DFT results

formula	symmetry	case	theory	remark	result	experimental value
FePtCu<sub>2</sub>	P4mm, #99	(110) slab, t<sub>film</sub> = 7.6 Å	r2SCAN meta-GGA	-	E<sub>vac</sub> − E<sub>F</sub> 4.84 eV	-
gallium antimonide (GaSb)	R-3m, #166	(10-11) slab, t<sub>film</sub> = 11.1 Å	DFT (PBEsol)	-	γ<sub>surf</sub> 0.87 J/m²	-
Ir<sub>2</sub>Sn<sub>3</sub>	C2/c, #15	(110) slab, t<sub>film</sub> = 10.3 Å	r2SCAN+SOC	-	calculated energy gap 0.00 eV	-
ScAlN<sub>2</sub>	P3m1, #156	(11-20) slab, t<sub>film</sub> = 8.3 Å	HSE06 hybrid DFT	-	calculated E<sub>g</sub>^dir 3.298 eV	-
Ti<sub>2</sub>NbSn	Ama2, #40	-	DFT (PBEsol)	-	incompressibility 140 GPa	-
Y<sub>3</sub>Pd<sub>2</sub>Al<sub>7</sub>	R-3m, #166	Si<sub>Al</sub> defect (6-fold site), doped with 14.3% silicon	DFT (PBEsol)	doubtful: the average over energy may be far from the value at the Fermi level itself, and can even change the other way	average DOS within approximately ±0.4 eV of the Fermi level 0.440 states/eV per atom	-
BaSr<sub>2</sub>S<sub>3</sub>	Immm, #71	Lu<sub>Sr</sub> defect, 1 in every 10 substituted	HSE06 hybrid DFT	-	calculated max. energy gap near E<sub>F</sub> 3.151 eV; calculated HOMO-LUMO energy gap ΔE<sub>HL</sub> 0.000 eV	-
gallium vanadate (GaVO<sub>4</sub>)	C2/m, #12	(001) slab, t<sub>film</sub> = 6.2 Å	optB88-vdW	-	calculated energy gap 2.51 eV	-
FeCo<sub>2</sub>NiSe<sub>6</sub>	R3, #146	-	PBEsol+DMFT	-	max. long-lived d moment (PM state) 0.629 μB; largest instantaneous d-shell moment m<sub>inst</sub> 1.817 μB	-
ScIn<sub>2</sub>AlN<sub>4</sub>	I-4, #82	(100) slab, t<sub>film</sub> = 12.0 Å	r2SCAN+D3(BJ)	-	γ<sub>surf</sub> 3.21 J/m²	-
MgHgZn2Te3Se	P1	-	r2SCAN meta-GGA	-	transverse elastic wave velocity in the polycrystal 1.830 km s⁻¹; Debye temperature Θ<sub>D</sub> from the average sound velocity 196.8 K	-
Cs<sub>2</sub>CuMnCl<sub>6</sub>	I4/mmm, #139	-	r2SCAN+rVV10	-	largest atomic spin magnetic moment 4.240 μB	-
K<sub>2</sub>Cu<sub>3</sub>Ge<sub>5</sub>O<sub>14</sub>	P-1, #2	-	r2SCAN meta-GGA	-	a 6.236 Å; b 7.184 Å; lattice constant c 7.855 Å	a = 6.186, b = 7.148, c = 7.849 Å (single crystal, single-crystal X-ray diffraction, on the paper's own axes)
fergusonite lanthanum niobate	-	Au<sub>Nb</sub> defect, 1 in every 4 substituted	HSE06 hybrid DFT	-	calculated max. energy gap near E<sub>F</sub> 3.103 eV; calculated HOMO-LUMO energy gap ΔE<sub>HL</sub> 3.103 eV	LaNbO4 (C2/c): optical gap 4.35 eV (from a fit that allows for excitons, at an unstated temperature, by diffuse reflectance, on a powder)
BaLaMnNbO<sub>6</sub>	P1, #1	neutral V<sub>O</sub> defect (site 1 of 6), supercell of 30 atoms	PBEsol+U	not the ground state	total spin moment per cell 15 μB; largest atomic spin magnetic moment 4.589 μB	-
Ag<sub>3</sub>Al	C2/c, #15	neutral V<sub>Ag</sub> defect (next to 9 Ag and 3 Al), supercell of 32 atoms	r2SCAN+D4	-	average DOS within approximately ±0.4 eV of the Fermi level 0.282 states/eV per atom	-
Ti<sub>5</sub>RhPd<sub>4</sub>	P4/mmm, #123	(101) slab, t<sub>film</sub> = 8.4 Å	DFT (PBEsol)	-	γ<sub>surf</sub> 2.37 J/m²	-
HfFe<sub>5</sub>	F-43m, #216	Ni<sub>Fe</sub> defect (16-fold site), 1 in every 20 substituted	r2SCAN meta-GGA	-	substitution energy E<sub>sub</sub> 0.67 eV	-
TaRe<sub>3</sub>S<sub>4</sub>Te<sub>4</sub>	R3m, #160	As<sub>S</sub> defect (next to 3 Re), 1 in every 16 substituted	DFT-LDA	doubtful: it includes the strain energy of another functional's geometry	substitution energy E<sub>sub</sub> 1.29 eV	-
Na2CdSiSe4	I-4	(100) surface, 16.7 Å film	r2SCAN meta-GGA	-	ionization energy 5.87 eV	-
Ge<sub>6</sub>Si<sub>5</sub>C	Pm, #6	As<sub>Si</sub> defect (site 2 of 5), 1 in every 10 substituted	GFN1-xTB (tight binding)	-	average DOS within approximately ±0.4 eV of the Fermi level 0.174 states/eV per atom	-
zinc metasilicate ilmenite	-	Fe<sub>Zn</sub> defect, 1 in every 8 substituted	DFT (PBEsol)	-	total spin moment per cell 4 μB; largest atomic spin magnetic moment 3.382 μB	-
Ag<sub>5</sub>Al<sub>7</sub>	P2/m, #10	-	HSE03	-	average DOS within approximately ±0.4 eV of the Fermi level 0.310 states/eV per atom	-
Ti<sub>3</sub>Zn<sub>2</sub>N	P4<sub>1</sub>32, #213	-	r2SCAN meta-GGA	-	V/N 13.2 A^3/atom	-